Simulation summary

Task: estimate the DFT (LDA) result for a two-dimensional structure of tin magnesium titanium telluride SnMgTiTe4 [R3m] (2 layers thick) (remark: doubtful).
Answer: work function 5.06 eV

Task: estimate the PBEsol+SOC result for GeSb2STe3 [R3m] (remark: doubtful: it includes the strain energy of another functional's geometry).
Answer: energy of formation -0.14 eV per atom

Q: What does DFT-PBEsol give for the (001) surface of Cu [Fm-3m] (7.1 Å film)?
A: The surface energy is 1.79 J/m².
Experiment gives Cu (Fm-3m) a mean surface energy of 1.72 J/m² (solid at melting point).

Q: What does DFT-r2SCAN give for the (0 1 0) surface of CaBAs [C2/m] (5.3 Å thick film) (remark: doubtful)?
A: The density of states within about 0.2 eV of the Fermi level is 0.339 states/eV per atom.

Q: What does WC give for the (11-20) surface of AgSnTeSe [R3m] (4.2 Å thick film) (remark: doubtful: it includes the strain energy of another functional's geometry)?
A: The surface energy is 0.39 J/m².

Task: estimate the DFT-PBE result for the (11-20) surface of Ti4CrFe2Ni intermetallic [R3m] (10.6 Å thick film) (remark: doubtful).
Answer: mean distance to the nearest neighbour 2.493 Å, distance between the film's outermost nuclei 8.514 Å and shortest distance between two atoms 2.368 Å

Task: estimate the DFT-PBE result for the platinum palladium germanide PtPdGe2 [P21/m] (remark: doubtful: it includes the strain energy of another functional's geometry).
Answer: energy of formation -0.45 eV per atom

Q: What does PBE+D3(BJ) give for I substituting for Te (site 1 of 4) in WTe2 [Pmn21] (12.5% I) (remark: doubtful)?
A: The change in volume per atom is 2.565 %.

Q: What does DFT-PBEsol give for the (1 1 1) surface of vacancy-ordered double perovskite Cs2TiCl6 (5.9 Å thick film)?
A: The calculated band gap is 2.38 eV.
Experimentally, Cs2TiCl6 (Fm-3m) has an optical gap of 2.54 eV (film, optical absorption onset).

Task: estimate the DFT-PBE result for the (11-20) surface of ordered GaP0.5Sb0.5 [P3m1] (6.2 Å thick film).
Answer: ionization potential 5.01 eV

Q: What does HSE03 give for the (111) surface of Cu2O [Pn-3m] (12.5 Å film)?
A: The electron affinity is 4.04 eV.
Measurements on Cu2O (cuprite, Pn-3m) find an electron affinity of 3.3 eV (approximate).

Task: estimate the DFT (LDA) result for ZrWN2O2 [Pc].
Answer: calculated band gap 0.83 eV

Task: estimate the DFT-PBEsol result for a (110)-cut slab of NiZn intermetallic (~8 Å thick, outermost Zn replaced by Fe).
Answer: density of states within about 0.2 eV of the Fermi level 0.712 states/eV per atom, spin polarisation near the Fermi level -40.36 % and largest spin moment on one atom 3.010 μB

Q: What does DFT (LDA) give for the (11-20) surface of CSi7 [R3m] (3.7 Å thick film) (remark: doubtful: it includes the strain energy of another functional's geometry)?
A: The surface energy is 0.98 J/m².

Task: estimate the DFT (LDA) result for the (0 0 1) surface of B20 MnSi [P213] (9.0 Å thick film).
Answer: net moment 0.74 μB per atom

Q: What does DFT (LDA) give for TaTiW2 intermetallic [P2/m]?
A: The density of states within about 0.4 eV of the Fermi level is 1.021 states/eV per atom.

Task: estimate the PET-MAD-S 1.6 (machine-learned potential) result for Cd4HgSTe4 [Imm2].
Answer: volume 33.1 Å³ per atom

Task: estimate the DFT-PBEsol result for a neutral Sn vacancy in Sn2CSi5 [Cmm2] (32-atom supercell).
Answer: mean outward shift of the defect site's first shell of neighbours -0.260 Å and largest shift of a host atom 0.618 Å

Task: estimate the DFT-r2SCAN result for a neutral Pa vacancy in protactinium bromide PaBr4 [I41/amd] (Br-rich limit, 30-atom supercell) (remark: doubtful: it includes the strain energy of another functional's geometry).
Answer: defect formation energy -3.50 eV

Q: What does DFT-PBE give for a neutral Pt vacancy in PtSeTe [P3m1] (27-atom cell, μ_i = μ_i(pure element)) (remark: doubtful: it includes the strain energy of another functional's geometry)?
A: The defect formation energy is 1.34 eV.

Q: What does DFT-PBEsol give for alpha-Zr [P63/mmc]?
A: The density of states within about 0.2 eV of the Fermi level is 1.038 states/eV per atom and the mean Fermi velocity is 3.249 10⁵ m/s.

Task: estimate the DFT-r2SCAN result for neutral interstitial H in tantalum titanium silicide Ta3TiSi8 [C222] (24-atom supercell).
Answer: largest shift of a host atom 0.168 Å

Q: What does DFT-PBEsol give for ordered Hf0.5Zr0.5O2 [P21]?
A: The calculated smallest direct gap is 4.142 eV.

Q: What does PBE+U+D3(BJ) give for ordered CdTe0.5Se0.5 [P-4m2]?
A: The volume is 31.5 Å³ per atom.